Calculations on Ti3S3Se2Te [R3, No. 146] (uniaxial strain ∥ [0001]: +3.6%) with DFT-LDA yield a computed band gap of 0.00 eV.

Calculations on Mg3Zn2O5 [R-3m, No. 166] ((0001)-plane biaxial strain: +1.6%) with PET-OMAD-S (machine-learned potential) yield a volume of 9.7 Å³ per atom.

Calculations on Sc3MoRu2 [P4/mmm, No. 123] with r2SCAN meta-GGA yield a formation energy of -0.27 eV per atom.

Calculations on Ta2Nb2Co4Si3Ge [I-42m] with DFT (PBEsol) (remark: doubtful) yield a hole mass (harmonic mean over directions) of 0.606 m_e.

With PBEsol+DMFT, we obtain for FeCo4 [R-3m, No. 166] a largest lasting moment of a d shell in the paramagnet of 1.649 μB, a largest instantaneous moment of a d shell of 2.331 μB and a mass enhancement of the quasiparticles of 2.483.

With optB88-vdW, we obtain for Ag3Sn [I4/mmm] a computed band gap of 0.00 eV. Experiment gives Ag3Sn (Pmmn) a band gap of 0 eV (a metal, no gap).

With r2SCAN meta-GGA, we obtain for Cs2SrMnI5Br [I4mm, No. 107] (remark: doubtful: the cell and its end members may not have kept one structure) an energy of mixing from Cs2SrMnBr6 and Cs2SrMnI6 in the Fm-3m structure of 3.039 meV/atom.

Calculations on Zr4C2TeSe [P-6m2, No. 187] with DFT (PBEsol) yield an elastic constant C33 of 293.0 GPa, an elastic constant C44 of 130.8 GPa, a Poisson's ratio (Hill average) of 0.221, a longitudinal speed of sound in a polycrystal of 6.385 km/s, a transverse speed of sound in a polycrystal of 3.821 km/s and an elastic Debye temperature of 491.6 K.

With PET-OMat-S+D3(BJ) (machine-learned potential), we obtain for Cd5S2SeTe2 [I-4m2, No. 119] a volume of 29.5 Å³ per atom.

With optB86b-vdW, we obtain for BiTeS2 [C2] a hole mass (harmonic mean over directions) of 0.534 m_e.

With DFT (PBEsol), we obtain for CdHgTe2 [P-4m2, No. 115] (1/1 superlattice) a volume of 34.4 Å³ per atom.

With vdW-DF3-opt1, we obtain for CuAg [P4/nmm, No. 129] a density of states within about 0.2 eV of the Fermi level of 0.278 states/eV per atom.

Calculations on ScZn2 [P-62m, No. 189] with r2SCAN+SOC yield a density of states within about 0.2 eV of the Fermi level of 0.428 states/eV per atom.

With mBEEF, we obtain for Na2In3Br5 [C2/m, No. 12] (remark: doubtful: it includes the strain energy of another functional's geometry) a formation energy of -1.17 eV per atom.

Calculations on SrCaAuBi [F-43m, No. 216] with BEEF-vdW yield a mean electron effective mass of 0.29 electron masses.

Calculations on BaCaZn2Ge2 [P-3m1] with r2SCAN+SOC yield a density of states within about 0.2 eV of the Fermi level of 0.169 states/eV per atom.

Calculations on c-zirconium(IV) nitride ((110)-plane biaxial strain: +0.5%) with r2SCAN meta-GGA yield a computed band gap of 0.99 eV. As measured, unstrained Zr3N4 (cubic Th3P4 type, I-43d) has a band gap of 1.6 eV (direct; spectroscopy combined with theory, soft X-ray spectroscopy).

Calculations on scheelite-type calcium tungsten oxide (+2% [001] uniaxial strain, lateral dimensions fixed) with MACE-MPA-0 (machine-learned potential) yield an energy relative to the unstrained cell of 1.772 meV/atom and a uniaxial stress, positive in tension of 2.080 GPa.

With SevenNet-0 (machine-learned potential), we obtain for MAX-phase V2GaC ((0001)-plane biaxial strain: +1.5%) an energy relative to the unstrained cell of 3.420 meV/atom and a mean in-plane stress, positive in tension of 2.976 GPa.

With PET-OMAD-S (machine-learned potential), we obtain for ScInN2 [R-3m, No. 166] ((0001)-plane biaxial strain: +0.8%) an energy relative to the unstrained cell of 1.917 meV/atom and a mean in-plane stress, positive in tension of 3.200 GPa.

Calculations on La2AgSi [Pmmm] with DFT (PBEsol) yield a volume of 25.1 Å³ per atom.

With DFT (PBEsol), we obtain for L12 Mn3Ge [Pm-3m] (-2% biaxial strain in the (001) plane) a density of states within about 0.2 eV of the Fermi level of 1.067 states/eV per atom, a mean Fermi velocity of 1.963 10⁵ m/s, a spin polarisation near the Fermi level of 58.92 %, a largest spin moment on one atom of 1.696 μB, an energy relative to the unstrained cell of 4.937 meV/atom and a mean in-plane stress, positive in tension of -3.953 GPa. Experimentally, unstrained Mn3Ge (Pm-3m) has an ordered moment of 0.87 μB (powder, for Mn, saturation magnetisation per Mn).

With PET-OMat-S (machine-learned potential), we obtain for Ti4LiCu [Cmmm] a volume of 15.8 Å³ per atom.

With PET-OMAD-S+D3(BJ) (machine-learned potential), we obtain for Hf3SSe5 [P31m] a bulk modulus of 43 GPa.